HISS+SOC run on tetragonal Bi₂O₂Te [I4/mmm, #139], Bi-site Sb (Sb_Bi), with 5.56% antimony (remark: doubtful: this method may have relaxed the cell to another structure than the given one) finished: calculated largest eigenvalue gap in the neighborhood of the Fermi level = 0.869 eV, calculated HOMO-LUMO gap = 0.869 eV
HSE06 run on SnGeSeTe [R3m], (010) surface, 8.3 Å film (remark: doubtful: it includes the strain energy of another functional's geometry) finished: surface energy = 0.16 J/m²
PBEsol run on rhombohedral InLiSe₂ [R3̄m, #166] finished: V/N = 21.1 Å³ per atom
r2SCAN run on orthorhombic Rh₂Pt₂Ca₃Ge₄ [Immm, #71], neutral Pt-on-Rh antisite defect (Pt_Rh), relative to the pure elements, supercell of 33 atoms finished: defect formation enthalpy ΔH_f = 0.00 eV
HSE06 run on LaRu2In2B [P4/mmm], neutral La vacancy, 24-atom cell finished: DOS near E_F (about ±0.4 eV) = 0.345 states/eV per atom
r2SCAN+rVV10 run on monoclinic Pb₃MgS₃Se [Cm, #8], (010) surface plane, film 8.2 angstroms in thickness finished: surface energy = 0.48 J/m²
HISS run on rhombohedral Zn₃CdS₄ [R3m, #160], (112̄0) surface plane, film 9.6 angstroms in thickness finished: calculated minimum direct band gap = 3.711 eV [measured: Cd0.25Zn0.75S (alloy, P63mc): band gap = 3.2 eV (film, optical absorption)]
HSE06 run on orthorhombic WP₂ [Cmc2₁, #36] finished: DOS near E_F (about ±0.4 eV) = 0.131 states/eV per atom
r2SCAN+SOC run on orthorhombic AlLa₂Si [Amm2, #38] finished: DOS near E_F (about ±0.4 eV) = 0.797 states/eV per atom
r2SCAN run on cubic AuCo₄Ti [F4̄3m, #216], Au-site Cu (Cu_Au), 1 in every 4 substituted (remark: doubtful: two programs disagree under PBEsol) finished: total spin magnetic moment of the cell = 22.61 Bohr magnetons
HSE06 run on orthorhombic Pb₄MgS₄Se [Imm2, #44], (100) surface plane, film 8.1 angstroms in thickness finished: ionisation energy = 4.92 eV
HISS run on Bi4V2O11 [P-1] finished: calculated largest eigenvalue gap in the neighborhood of the Fermi level = 4.021 eV, calculated HOMO-LUMO gap = 4.021 eV